{"compound": "Pd4Zn2SnGe", "space_group": "P4/mmm", "method": "r2SCAN", "DOS within ~0.4 eV of E_F [states/eV per atom]": 0.362}
{"compound": "Cr2ZrS4", "space_group": "C2/m", "system": "(001) surface, 16.2 Å film", "method": "HSE06", "remark": "doubtful: it includes the strain energy of another functional's geometry", "surface energy per unit area [J/m²]": 0.27}
{"compound": "A15 Nb3Te", "method": "vdW-DF3-opt2", "DOS within ~0.4 eV of E_F [states/eV per atom]": 0.530}
{"compound": "hexagonal AlTiSiN(11-20) surface", "space_group": "P63mc", "system": "7.1 Å thick film", "method": "HSE06", "remark": "doubtful: the cells may differ in a second way, such as a distortion that only some of them made, so their differences needn't come from the stated change", "DOS within ~0.2 eV of E_F [states/eV per atom]": 0.218}
{"compound": "Sb2SeTe2", "space_group": "P-1", "system": "neutral Se-on-Te antisite (site 3 of 3), 30-atom cell", "method": "HISS+SOC", "calculated widest band gap in the vicinity of the Fermi level [eV]": 0.285, "calculated gap between the highest occupied and lowest unoccupied levels [eV]": 0.285, "experimental value": "undoped Sb2SeTe2 (alloy, R-3m): band gap = 0.42 eV (98 K, FTIR)"}
{"compound": "triclinic Ta2Sn3Se10", "space_group": "P-1", "system": "neutral selenium-site vacancy (site 2 of 5), 30 atoms per supercell, pure elements as reference", "method": "rVV10", "defect formation energy [eV]": 1.83}
{"compound": "rhombohedral Cr3Mn3Te8", "space_group": "R-3m", "system": "magnesium dopant on a manganese site (6-fold site), 1/6 substitution", "method": "r2SCAN", "cell length a [Å]": 8.188, "unit-cell edge length c [Å]": 20.05, "mean dopant–neighbour distance over the 6 closest atoms [Å]": 2.886, "change in average atomic volume [%]": 0.256}
{"compound": "Sc2S", "space_group": "P63mc", "system": "neutral Sc vacancy (site 2 of 2), 24-atom cell, Sc-rich", "method": "PBEsol", "defect formation energy [eV]": 2.35}